Calculated properties

| crystal | space group | experiment | method | V/N [Å3/atom] |
|---|---|---|---|---|
| RbCrSnSe4 | Pm | - | r2SCAN+rVV10 | 28.9 |
| monoclinic Sr₃As₁₄ | P2₁/c | - | r2SCAN+rVV10 | 26.0 |
| monoclinic Na₃BiO₄ | P2/c | volume = 13.08 Å³/atom (diffraction) | r²SCAN | 12.9 |
| tetragonal AuGa₈ | I4/mmm | - | PBEsol | 17.4 |
| monoclinic RbAsSe₂ | P2₁/c | RbAsSe2 (C2/c): volume = 32.94 Å³/atom (diffraction) | r2SCAN+rVV10 | 34.0 |
| cubic RhIrBe₂ | Fm-3m | - | r²SCAN | 10.7 |
| orthorhombic Na₃SrPd | Cmcm | - | r2SCAN+rVV10 | 33.4 |
| skutterudite CeOs₄P₁₂ | - | - | PBEsol | 15.3 |